{"formula": "Tl2CoF5", "sg": "Cmcm", "xc": "PBE+U", "lattice parameter a [angstrom]": 8.558, "unit-cell edge length b [angstrom]": 9.346, "c [angstrom]": 7.933}
{"formula": "defect chalcopyrite HgGa2Se4", "sg": "I-4", "xc": "GLLB-SC", "hole effective mass (harmonic mean over directions) [m₀]": 0.301}
{"formula": "TiZrSr₂O₆", "sg": "I4/m", "xc": "AM05+U", "atomic volume [Å^3/atom]": 13.0}
{"formula": "K2PtC2", "sg": "P-3m1", "experiment": "highest zone-centre phonon 1840 cm⁻¹ (powder, Raman)", "xc": "CHGNet 0.3.0 (machine-learned potential)", "remark": "without LO-TO splitting", "highest Γ-point phonon frequency [1/cm]": 1726}